Computed values

When the (101) surface plane of tetragonal ZrZnAl2 in P4/mmm, No. 123 is calculated with r2SCAN+rVV10, the surface energy is 2.1 J/m2.

We ran r2SCAN on the (011) surface plane of orthorhombic Lu3Os2Ga9 in Immm, No. 71 and found that its surface energy is 1.3 J/m2.

When NbWMo in Fmm2 is calculated with r2SCAN, the net moment is 0.0 μB/atom.

When tetragonal SrMgAg5 in I-4m2, No. 119 is calculated with r2SCAN, the net moment is 0.0 μB/atom.

We ran r2SCAN+rVV10 on the (0001) surface of ZnIn2SnO6 in R3 (remark: may be polar) and found that its surface energy is 1.4 J/m2.

When the (102) surface plane of orthorhombic Ca2In in Pnma, No. 62 is calculated with r2SCAN+rVV10 (remark: perhaps lowered by a distortion), the surface energy is 0.8 J/m2.

We ran r2SCAN on orthorhombic CaGaP in Pnma, No. 62 and found that its bulk modulus is 58 GPa.

When the point defect S_i in trigonal ZrSn2O6 in P-31m, No. 162 is calculated with the study of a defect (r2SCAN, against HSE06's band edges), the defect's formation energy in mid-gap, under the growth that favours it is 1.87 eV and the interstitial's formation energy in mid-gap, from its element is 1.87 eV.

We ran r2SCAN on orthorhombic AgPS in Pnma, No. 62 and found that its calculated band gap is 0.4 eV.

We ran r2SCAN+rVV10 on α-SnSe and found that its binding energy of a hydrogen-like acceptor is 6.5 meV, its orbital radius of a hydrogen-like acceptor is 35.4 Å, its binding energy of a hydrogen-like donor is 3.9 meV, its orbital radius of a hydrogen-like donor is 59.6 Å and its static permittivity that screens a point charge is 30.4.

When LiTaTeO6 in R3 is calculated with PBEsol, the energy of formation is -2.0 eV/atom.

When trigonal AgAlS2 in P3m1, No. 156 is calculated with HSE06, the calculated band gap is 2.9 eV. When AgAlS2 (chalcopyrite, I-42d) is measured, the band gap is 3.13 eV.

We ran HSE06 on rhombohedral As2Te2S in R-3m, No. 166 and found that its calculated least direct gap is 1.11 eV.

When the (0001) surface plane of V2AlC MAX phase is calculated with RPA, on RPBE's structures, the adsorption energy of CO in the RPA is -2.05 eV.

We ran r2SCAN+U on rhombohedral Ni8Sn7Ge(BO3)16 in R-3, No. 148 (remark: the magnetic order is undecided) and found that its net moment is 0.0 μB/atom.

When rhombohedral Pu2PCl2 in R-3m, No. 166 is calculated with r2SCAN+rVV10, the energy of formation is -2.0 eV/atom.

We ran HSE06 on orthorhombic Sc2TeS2 in Immm, No. 71 and found that its calculated least direct gap is 2.07 eV.

We ran r2SCAN on the (111) surface plane of monoclinic SrLaZnRuO6 in Pc, No. 7 (remark: may be polar) and found that its surface energy is 1.3 J/m2.

We ran HSE06 on monoclinic AgHg2InSe4 in Cm, No. 8 and found that its calculated band gap is 0.2 eV.

We ran r2SCAN on alpha-ThSi2-type LaGe2 and found that its energy of formation is -0.8 eV/atom.

When the (118) surface plane of tetragonal HfIr2 in I4_1/amd, No. 141 is calculated with r2SCAN, the surface energy is 2.7 J/m2.

We ran r2SCAN+rVV10 on defect chalcopyrite ZnAl2Se4 and found that its calculated least direct gap is 2.89 eV. In experiments on it, the band gap is 3.52 eV (at 13 K, by optical spectroscopy, on a single crystal).

When the (110) surface of TiVTc2 in Fm-3m is calculated with r2SCAN, the surface energy is 2.9 J/m2.

We ran r2SCAN+rVV10 on the (101) surface plane of orthorhombic TlAgTe in Pnma, No. 62 and found that its surface energy is 0.4 J/m2.

When orthorhombic Ta3SiC in Cmcm, No. 63 is calculated with r2SCAN, the density is 13.68 g/cm³, the energy above competing phases is 12 meV/atom, the cohesive energy is 7.87 eV/atom and the states at Fermi level is 0.40 per eV per atom.

When monoclinic Sr2Bi2O2S3 in C2/m, No. 12 is calculated with r2SCAN (remark: with spin-orbit coupling), the energy above competing phases is 52 meV/atom.

When NbSeS in R3m is calculated with r2SCAN+rVV10, the energy of formation is -1.1 eV/atom.

When tetragonal TaNb2W2 in I4/mmm, No. 139 is calculated with r2SCAN, the energy of formation is -0.1 eV/atom.

When the (01-12) surface of V5Ga2C3 in R-3m is calculated with RPBE (remark: on (01−12), N next to V, H to Ga and V), the energy of NH3's fragments side by side in RPBE is -0.31 eV.

When ZnAl2O4 spinel is calculated with r2SCAN+rVV10, the density is 4.65 g/cm³, the energy above competing phases is -65 meV/atom and the cohesive energy is 5.89 eV/atom. Experimentally, it has a density of 4.55 g/cm³ (gahnite).

We ran r2SCAN on the (101) surface plane of tetragonal KCuSn3 in I4mm, No. 107 and found that its surface energy is 0.5 J/m2.

We ran r2SCAN on Cr2TiSe4 in C2/m and found that its shear modulus is 44 GPa and its Young's modulus is 110 GPa.